Computed values

Task: estimate the r²SCAN result for CaLaNi17 (R3m).
Answer: largest local moment 0.74 μB, spontaneous magnetization 0.47 T, magnitude of the spin polarization at the Fermi level 68 % and energy advantage of parallel spin alignment over the best alternative arrangement 46 meV per magnetic atom

Task: estimate the r²SCAN result for Zr5VSb2 (I4/mcm).
Answer: largest local moment 1.00 μB, spontaneous magnetization 0.00 T, magnitude of the spin polarization at the Fermi level 0.00 % and energy advantage of parallel spin alignment over the best alternative arrangement -8 meV per magnetic atom

Task: estimate the r²SCAN+rVV10 result for NiCrTe4 (P2/m).
Answer: largest local moment 2.97 μB, spontaneous magnetization 0.00 T, magnitude of the spin polarization at the Fermi level 0.00 % and energy advantage of parallel spin alignment over the best alternative arrangement -23 meV per magnetic atom

Task: estimate the r²SCAN result for TiCo5 (Cmmm).
Answer: largest local moment 1.80 μB, spontaneous magnetization 1.17 T, magnitude of the spin polarization at the Fermi level 49 % and energy advantage of parallel spin alignment over the best alternative arrangement 135 meV per magnetic atom

Task: estimate the r²SCAN result for Er2FeOs3 (P63/mmc) (remark: 4f moments left out).
Answer: largest local moment 2.81 μB, spontaneous magnetization 0.25 T, magnitude of the spin polarization at the Fermi level 39 % and energy advantage of parallel spin alignment over the best alternative arrangement 4 meV per magnetic atom

Q: What does r²SCAN+rVV10 give for Co2NbGa (P4/mmm)?
A: The largest local moment is 1.17 μB, the spontaneous magnetization is 0.46 T, the magnitude of the spin polarization at the Fermi level is 94 % and the energy advantage of parallel spin alignment over the best alternative arrangement is 46 meV per magnetic atom.
When Co2NbGa (Fm-3m) is measured, the saturation moment per atom is 0.3475 μB.

Q: What does r²SCAN+U give for TlFe(BO3)2 (R-3)?
A: The largest local moment is 4.07 μB, the spontaneous magnetization is 0.00 T and the energy advantage of parallel spin alignment over the best alternative arrangement is -13 meV per magnetic atom.

Task: estimate the r²SCAN result for Ti2CoRh (P4/mmm).
Answer: largest local moment 1.56 μB, spontaneous magnetization 0.00 T, magnitude of the spin polarization at the Fermi level 0.00 % and energy advantage of parallel spin alignment over the best alternative arrangement -12 meV per magnetic atom

Q: What does r²SCAN+U give for ScWO4 (Cmmm)?
A: The largest local moment is 0.45 μB, the spontaneous magnetization is 0.00 T and the energy advantage of parallel spin alignment over the best alternative arrangement is -2 meV per magnetic atom.

Q: What does rev-vdW-DF2 give for MoSi15F64 (P-43m) (remark: the magnetic order is undecided)?
A: The largest local moment is 0.95 μB and the spontaneous magnetization is 0.02 T.

Task: estimate the r²SCAN result for In12RuV3O28 (Imm2).
Answer: largest local moment 1.35 μB, spontaneous magnetization 0.00 T and energy advantage of parallel spin alignment over the best alternative arrangement -5 meV per magnetic atom

Task: estimate the r²SCANh result for CaCu2V2O8 (P21/c).
Answer: largest local moment 0.72 μB, spontaneous magnetization 0.00 T and energy advantage of parallel spin alignment over the best alternative arrangement -1 meV per magnetic atom

Task: estimate the r²SCAN result for CeMnGe (P4/nmm).
Answer: largest local moment 3.80 μB, spontaneous magnetization 0.00 T, magnitude of the spin polarization at the Fermi level 0.00 % and energy advantage of parallel spin alignment over the best alternative arrangement -126 meV per magnetic atom
Experiment gives CeMnGe (P4/nmm) an ordered moment of 2.3 μB (for Mn, 295 K, neutron powder diffraction).

Task: estimate the r²SCAN result for Cr5SiB2 (I4/mcm).
Answer: largest local moment 1.62 μB, spontaneous magnetization 0.00 T and magnitude of the spin polarization at the Fermi level 0.00 %

Task: estimate the r²SCAN result for CoRuAl2 (P4/mmm) (remark: the magnetic order is undecided).
Answer: largest local moment 0.61 μB, spontaneous magnetization 0.00 T, magnitude of the spin polarization at the Fermi level 0.00 % and energy advantage of parallel spin alignment over the best alternative arrangement -5 meV per magnetic atom

Q: What does r²SCAN+rVV10 give for pyrochlore Hg2Ni2OF6?
A: The largest local moment is 1.70 μB, the spontaneous magnetization is 0.00 T and the energy advantage of parallel spin alignment over the best alternative arrangement is -24 meV per magnetic atom.

Q: What does r²SCAN give for Co6Pd5 (P-1) (remark: the magnetic order is undecided)?
A: The largest local moment is 2.17 μB, the spontaneous magnetization is 1.10 T and the magnitude of the spin polarization at the Fermi level is 66 %.

Task: estimate the r²SCAN+U result for Ca2CoSi2O7 (P-421m).
Answer: largest local moment 2.50 μB, spontaneous magnetization 0.00 T and energy advantage of parallel spin alignment over the best alternative arrangement -3 meV per magnetic atom
Experimentally, Ca2CoSi2O7 (P-421m) has an ordered moment of 3.1 μB (for Co, give or take 0.2, at 2 K, by neutron diffraction, on a single crystal).

Task: estimate the r²SCAN result for Mn2Fe3Ga3 (Cm).
Answer: largest local moment 3.53 μB, spontaneous magnetization 0.00 T, magnitude of the spin polarization at the Fermi level 0.00 % and energy advantage of parallel spin alignment over the best alternative arrangement -19 meV per magnetic atom

Q: What does r²SCAN+rVV10 give for hexagonal MnSb?
A: The largest local moment is 3.83 μB, the spontaneous magnetization is 1.01 T, the magnitude of the spin polarization at the Fermi level is 1 % and the energy advantage of parallel spin alignment over the best alternative arrangement is 81.1 meV per magnetic atom.
As measured, it has an ordered moment of 3.3 μB (powder, for Mn, 293 K, form factor extrapolated to H = 0, neutron diffraction) and a saturation magnetisation of 0.892 T (298 K).

Q: What does PBEsol give for murdochite-type Ni6MnO8 (remark: the magnetic order is undecided)?
A: The largest local moment is 2.38 μB, the spontaneous magnetization is 0.25 T and the energy advantage of parallel spin alignment over the best alternative arrangement is -229 meV per magnetic atom.

Task: estimate the r²SCAN result for Ag7PbCr8Zr8S32 (Fmm2) (remark: the magnetic order is undecided).
Answer: largest local moment 2.80 μB, spontaneous magnetization 0.01 T, magnitude of the spin polarization at the Fermi level 28 % and energy advantage of parallel spin alignment over the best alternative arrangement -1 meV per magnetic atom

Q: What does r²SCAN give for Pd3Pt2 (I4/mmm)?
A: The largest local moment is 0.41 μB, the spontaneous magnetization is 0.30 T, the magnitude of the spin polarization at the Fermi level is 48 % and the energy advantage of parallel spin alignment over the best alternative arrangement is 5 meV per magnetic atom.

Task: estimate the r²SCAN+U result for beta-FeMoO4.
Answer: largest local moment 3.46 μB, spontaneous magnetization 0.00 T and energy advantage of parallel spin alignment over the best alternative arrangement -1 meV per magnetic atom

Q: What does r²SCAN+rVV10 give for PbPd3P16F48 (I-4m2) (remark: the magnetic order is undecided)?
A: The largest local moment is 0.40 μB and the spontaneous magnetization is 0.02 T.

Q: What does r²SCAN give for Ti4V7ReO28 (R3)?
A: The largest local moment is 0.87 μB, the spontaneous magnetization is 0.00 T and the energy advantage of parallel spin alignment over the best alternative arrangement is -13 meV per magnetic atom.

Task: estimate the r²SCAN result for VCo4Ga3 (I4/mmm) (remark: the magnetic order is undecided).
Answer: largest local moment 1.05 μB, spontaneous magnetization 0.00 T, magnitude of the spin polarization at the Fermi level 0.00 % and energy advantage of parallel spin alignment over the best alternative arrangement -3 meV per magnetic atom

Q: What does r²SCAN+U give for LaY7Ni4F32 (Cm) (remark: the magnetic order is undecided)?
A: The largest local moment is 1.74 μB, the spontaneous magnetization is 0.00 T and the energy advantage of parallel spin alignment over the best alternative arrangement is 0.0 meV per magnetic atom.

Q: What does r²SCAN+rVV10 give for Ca5Au2Sb (I4/mcm)?
A: The largest local moment is 0.02 μB, the spontaneous magnetization is 0.02 T and the magnitude of the spin polarization at the Fermi level is 17 %.

Q: What does r²SCAN give for FeCoB2 (Pmc21) (remark: the magnetic order is undecided)?
A: The largest local moment is 1.77 μB, the spontaneous magnetization is 0.00 T, the magnitude of the spin polarization at the Fermi level is 0.00 % and the energy advantage of parallel spin alignment over the best alternative arrangement is -4 meV per magnetic atom.

Q: What does r²SCANh give for Bi8Ir7O29(BO3) (P1) (remark: the magnetic order is undecided)?
A: The largest local moment is 0.82 μB and the spontaneous magnetization is 0.04 T.

Task: estimate the r²SCAN result for Gd6Ni12Si4H (Im-3m) (remark: the magnetic order is undecided).
Answer: largest local moment 6.99 μB, spontaneous magnetization 1.48 T, magnitude of the spin polarization at the Fermi level 47 % and energy advantage of parallel spin alignment over the best alternative arrangement 2.9 meV per magnetic atom